First-principles data

formula; symmetry; system; theory; remark; result; observed
PtAg3; Pm-3m, No. 221; under biaxial strain of +2% in the (111) plane; LDA (VWN); -; near-Fermi-level density of states (DOS, window half-width ≈ 0.2 eV) 0.312 states/eV per atom; -
ordered Hg0.2Cd0.8Se0.2Te0.8; R3m, No. 160; -; AK13; -; calculated minimum direct energy gap 0.965 eV; -
Ga2CO; I-42d, No. 122; -; hybrid DFT (HSE06); -; V/N 12.2 A^3/atom; -
Mg3Sn3Zn2O8; P4mm, No. 99; -; MACE-MPA-0 (machine-learned potential); -; V/N 13.6 A^3/atom; -
MnReIr10; C2/m, No. 12; -; rev-vdW-DF2; -; "near-Fermi-level density of states (DOS, window half-width ≈ 0.4 eV) 0.880 states/eV per atom; spin polarisation near the Fermi level 13.50 %; max. atomic spin moment ms 2.502 μ_B"; -
ordered Ga0.5Al0.5N; Pmn21, No. 31; under biaxial strain of -3% in the (001) plane; hybrid DFT (HSE06); -; calculated energy gap 4.41 eV; -
CaLaGa4; Imm2, No. 44; -; HISS; -; "near-Fermi-level density of states (DOS, window half-width ≈ 0.2 eV) 0.380 states/eV per atom; Hill-averaged shear modulus GH 37.35 GPa; VRH Young's modulus 93.01 GPa; ν (Hill average) 0.245; polycrystalline longitudinal elastic wave velocity vl 4.400 km/s; S-wave velocity of the polycrystalline material 2.556 km/s"; -
Cs2SeSO5; P1; -; r2SCAN+rVV10; -; V/N 23.1 A^3/atom; -
3R-LaCuO2; -; under biaxial strain of -1.2% in the (0001) plane; DFT (r2SCAN); -; "strain energy 2.821 meV/atom; avg. in-plane stress (+ = tension) -2.110 GPa"; -
Ca2CrMoO8; I-4m2; -; DFT-PBEsol; -; "S-wave velocity of the polycrystalline material 2.863 km/s; Debye temperature from elastic constants 395.5 K"; -
ordered ZnS0.5Se0.5; I-42d, No. 122; under biaxial strain of -1% in the (110) plane; hybrid DFT (HSE06); -; "calculated minimum direct energy gap 2.783 eV; strain energy 1.747 meV/atom; avg. in-plane stress (+ = tension) -1.310 GPa"; -
MgZn6S7; R3m; -; DFT (r2SCAN); -; calculated energy gap 2.75 eV; -
SrZnO2; P3121, No. 152; -; HISS; -; effective mass of electrons 0.40 mₑ; -
ordered Zr0.5Ti0.5GeO4; Immm, No. 71; -; DFT-PBEsol; without LO-TO splitting; ω_max(Γ) 806 cm^-1; -
HfZrMoAu; F-43m; -; BEEF-vdW; -; enthalpy of formation -0.23 eV per atom; -
In5GaP6; P-4m2, No. 115; -; DFT (r2SCAN); -; enthalpy of formation -0.38 eV per atom; -
Cd2P2O7; C2/m, No. 12; constrained to the Co2P2O7 lattice; hybrid DFT (HSE06); -; calculated energy gap 5.42 eV; -
TiSe; P63/mmc, No. 194; -0.5% uniaxial strain parallel to [0001]; hybrid DFT (HSE06); -; calculated energy gap 0.00 eV; -
GaSb; -; P = 1.5 GPa; DFT (LDA); -; V/N 26.9 A^3/atom; -
Ti3Pd; Pm-3n, No. 223; -; N12; without LO-TO splitting; ω_max(Γ) 265 cm^-1; -
BaB2GeO6; R-3, No. 148; -; DFT-PBEsol; doubtful; hole effective mass (harmonic mean over directions) 2.364 mₑ; -
RhPtO2; R-3m, No. 166; -; DFT (r2SCAN); -; "cell parameter a 3.001 Å; density 11.54 g/cm^3; average nearest-neighbor distance ⟨dNN⟩ 2.003 Å; average distance from Pt to its 2 nearest neighbors 1.995 Å"; -
SrLaO4; Cm; -; DFT (r2SCAN); doubtful: the average over energy may be far from the value at the Fermi level itself, and can even change the other way; near-Fermi-level density of states (DOS, window half-width ≈ 0.2 eV) 1.166 states/eV per atom; -
TaW3Nb2; Cmm2, No. 35; constrained to the TaW3Mo2 lattice; DFT-PBEsol; -; electrical resistivity at 300 K 8.2 micro-ohm cm; -
Na4H2O2BrCl; Pm, No. 6; -; DFT (r2SCAN); -; effective mass of electrons 0.41 mₑ; -
Al6As5N; P31m, No. 157; -; r2SCAN+rVV10; -; V/N 20.0 A^3/atom; -
B3 MgSe; -; (001) plane strained biaxially by +2.4%, remaining dimensions unchanged; hybrid DFT (HSE06); -; calculated minimum direct energy gap 3.380 eV; unstrained MgSe (zinc blende, F-43m): band gap = 4.05 eV (300 K)
PdGa; Pm-3m, No. 221; -; DFT-PBEsol; -; V/N 14.4 A^3/atom; PdGa (P213): volume = 14.68 Å³/atom (295 K, diffraction)
SrScCuTe3; Cmcm, No. 63; -; DFT (r2SCAN); -; "hole effective mass (harmonic mean over directions) 0.307 mₑ; Hill-averaged shear modulus GH 19.06 GPa; VRH Young's modulus 49.93 GPa; ν (Hill average) 0.310; polycrystalline longitudinal elastic wave velocity vl 3.485 km/s"; -
RbKCaSnO4; P2/m, No. 10; -; optB88-vdW; doubtful; hole effective mass (harmonic mean over directions) 1.346 mₑ; -
tetragonal scheelite BiVO4; I41/a, No. 88; -; DFT (r2SCAN); -; V/N 12.7 A^3/atom; BiVO4 (Pbcn): volume = 13.51 Å³/atom (diffraction)
Au4ZrS4; I-42m, No. 121; -; DFT (r2SCAN); -; V/N 22.7 A^3/atom; -